DFT results

rVV10 gives ZrSn2S5Se in P3m1 a lattice parameter a of 3.749 Å, a c-axis lattice parameter of 17.65 Å, a theoretical density of 4.391 g cm⁻³ and a mean nearest-neighbour distance of 2.627 Å. DFT-r2SCAN gives Nb2TiSiC4 in P3m1 a lattice parameter a of 3.335 Å, a c-axis lattice parameter of 10.74 Å, a theoretical density of 4.973 g cm⁻³, a mean nearest-neighbour distance of 1.997 Å, a shortest Nb–neighbor distance in the first coordination shell of 2.061 Å and a longest Nb–X distance (X = first-shell neighbor) of 2.087 Å. DFT-r2SCAN predicts that AgInSeTe in I2_12_12_1, no. 24 has a lattice parameter a of 6.288 Å, a b lattice parameter of 6.401 Å, a c-axis lattice parameter of 12.32 Å, a theoretical density of 5.750 g cm⁻³ and a mean nearest-neighbour distance of 2.684 Å. DFT-HSE06 predicts that Pb2SeTe in Pmm2, no. 25 has a lattice parameter a of 4.480 Å, a b lattice parameter of 6.357 Å, a c-axis lattice parameter of 4.580 Å, a theoretical density of 7.904 g cm⁻³, a mean nearest-neighbour distance of 3.059 Å and a shortest Pb–neighbor distance in the first coordination shell of 2.964 Å. DFT-r2SCAN predicts that monoclinic digallium triselenide (+4.5% biaxial strain in the (010) plane) has a lattice parameter a of 7.026 Å, a b lattice parameter of 11.59 Å, a c-axis lattice parameter of 6.995 Å, a theoretical density of 4.633 g cm⁻³, a mean nearest-neighbour distance of 2.399 Å and a shortest Se–neighbor distance in the first coordination shell of 2.352 Å. In experiments on Ga2Se3 (Cc), a = 6.66 Å (diffraction structure determination, on the paper's own axes). DFT-PBEsol predicts that Mg2AgZn2Hg in C2/m, no. 12 (+1.5% biaxial strain in the (001) plane) has a lattice parameter a of 9.341 Å, a b lattice parameter of 5.245 Å, a c-axis lattice parameter of 5.499 Å, a theoretical density of 7.381 g cm⁻³, a mean nearest-neighbour distance of 2.803 Å and a shortest Mg–neighbor distance in the first coordination shell of 3.099 Å. DFT-r2SCAN gives Cs2PdH4 in P42/mnm (+3.6% uniaxial strain along [001]) a lattice parameter a of 6.143 Å, a c-axis lattice parameter of 9.244 Å, a theoretical density of 3.582 g cm⁻³, a mean nearest-neighbour distance of 2.076 Å, a shortest H–neighbor distance in the first coordination shell of 1.648 Å and a longest H–X distance (X = first-shell neighbor) of 1.651 Å. DFT-r2SCAN predicts that VW in Fd-3m, no. 227 (+1.5% biaxial strain in the (111) plane) has a lattice parameter a of 6.182 Å, a theoretical density of 13.21 g cm⁻³, a mean nearest-neighbour distance of 2.613 Å, a shortest W–neighbor distance in the first coordination shell of 2.620 Å, a longest W–X distance (X = first-shell neighbor) of 2.696 Å and an ε⊥ (normal to the (111) plane) of -1.683 %. DFT-r2SCAN predicts that V4Mo in R-3m, no. 166 (at 16 GPa) has a lattice parameter a of 4.156 Å, a c-axis lattice parameter of 12.82 Å, a theoretical density of 7.784 g cm⁻³, a mean nearest-neighbour distance of 2.528 Å, a shortest V–neighbor distance in the first coordination shell of 2.518 Å and a longest V–X distance (X = first-shell neighbor) of 2.973 Å. DFT-r2SCAN predicts that Nb4Rh4Sn3Sb in P-43m, no. 215 (+0.5% biaxial strain in the (111) plane) has a lattice parameter a of 6.179 Å, a theoretical density of 8.877 g cm⁻³, a mean nearest-neighbour distance of 2.659 Å, a shortest Sn–neighbor distance in the first coordination shell of 2.679 Å, a longest Sn–X distance (X = first-shell neighbor) of 2.686 Å and an ε⊥ (normal to the (111) plane) of -0.484 %. DFT-PBEsol predicts that ScInSSe in R3m, no. 160 has a lattice parameter a of 3.748 Å, a c-axis lattice parameter of 22.59 Å, a theoretical density of 4.907 g cm⁻³ and a mean nearest-neighbour distance of 2.729 Å. DFT-PBEsol predicts that SrMnGe in P4/nmm, no. 129 (-1% uniaxial strain along [001]) has a lattice parameter a of 3.978 Å, a c-axis lattice parameter of 8.947 Å, a theoretical density of 5.049 g cm⁻³, a mean nearest-neighbour distance of 2.663 Å, a shortest Ge–neighbor distance in the first coordination shell of 2.421 Å and a longest Ge–X distance (X = first-shell neighbor) of 2.421 Å. In the lab, unstrained SrMnGe (P4/nmm) shows a = 4.4, c = 7.52 Å (diffraction). DFT-r2SCAN predicts that TaNO in C2/m (-4.5% uniaxial strain along [001]) has a lattice parameter a of 13.11 Å, a b lattice parameter of 3.884 Å, a c-axis lattice parameter of 6.420 Å, a theoretical density of 8.843 g cm⁻³, a mean nearest-neighbour distance of 1.936 Å and a shortest Ta–neighbor distance in the first coordination shell of 1.878 Å. Experiment gives TaNO (C2/m) a = 12.931, b = 3.874, c = 6.698 Å (powder X-ray diffraction, on the paper's own axes). DFT-HSE06 gives Ag2Ga2S3Te in C2, no. 5 (-3% biaxial strain in the (001) plane) a lattice parameter a of 11.82 Å, a b lattice parameter of 5.661 Å, a c-axis lattice parameter of 6.218 Å, a theoretical density of 5.203 g cm⁻³, a mean nearest-neighbour distance of 2.389 Å and a shortest Te–neighbor distance in the first coordination shell of 2.591 Å. DFT-r2SCAN predicts that NiSi in Pmmn has a lattice parameter a of 2.991 Å, a b lattice parameter of 3.251 Å, a c-axis lattice parameter of 4.663 Å, a theoretical density of 6.357 g cm⁻³, a mean nearest-neighbour distance of 2.329 Å and a shortest Ni–neighbor distance in the first coordination shell of 2.329 Å. Experiment gives it a = 3.027 Å (powder XRD, on the paper's own axes). Experiment gives NiSi (Pnma) a density of 5.93 g/cm³. DFT-r2SCAN predicts that Pd2Si3 in P6_3/mmc, no. 194 (-1.2% uniaxial strain along [0001]) has a lattice parameter a of 3.875 Å, a c-axis lattice parameter of 12.05 Å, a theoretical density of 6.295 g cm⁻³, a mean nearest-neighbour distance of 2.451 Å, a shortest Si–neighbor distance in the first coordination shell of 2.415 Å and a longest Si–X distance (X = first-shell neighbor) of 2.664 Å.